{"formula": "Au3P5Si3", "sg": "Cm", "xc": "r²SCAN+rVV10", "mean atomic volume [Å³ per atom]": 21.2}
{"formula": "AuLaSb2", "sg": "P4/nmm", "experiment": "volume 25.66 Å³/atom (diffraction)", "xc": "PBEsol", "mean atomic volume [Å³ per atom]": 25.3}
{"formula": "Al2CN2Si", "sg": "Imm2", "xc": "r²SCAN", "mean atomic volume [Å³ per atom]": 10.4}
{"formula": "BaBr2F", "sg": "Cmce", "xc": "r²SCAN+rVV10", "mean atomic volume [Å³ per atom]": 27.5}
{"formula": "CaHInLa2", "sg": "P4/mmm", "xc": "r²SCAN", "mean atomic volume [Å³ per atom]": 26.3}
{"formula": "Ga4Ir4La3", "sg": "I-43m", "xc": "r²SCAN", "mean atomic volume [Å³ per atom]": 20.9}
{"formula": "BIrPt", "sg": "Fddd", "xc": "r²SCAN", "mean atomic volume [Å³ per atom]": 12.8}
{"formula": "Ag2HfMgS4", "sg": "P2/m", "xc": "r²SCAN+rVV10", "mean atomic volume [Å³ per atom]": 19.1}
{"formula": "CsGaSiO4", "sg": "P63", "xc": "HSE06", "mean atomic volume [Å³ per atom]": 16.6}
{"formula": "Ti5Re2Zn", "sg": "P4/mmm", "xc": "r²SCAN", "mean atomic volume [Å³ per atom]": 15.5}
{"formula": "Hf2N4Sn", "sg": "Fd-3m", "xc": "HSE06", "mean atomic volume [Å³ per atom]": 13.2}
{"formula": "YAlSi", "sg": "P63/mmc", "experiment": "YAlSi (Cmcm): volume 19.57 Å³/atom (diffraction)", "xc": "r²SCAN", "mean atomic volume [Å³ per atom]": 20.1}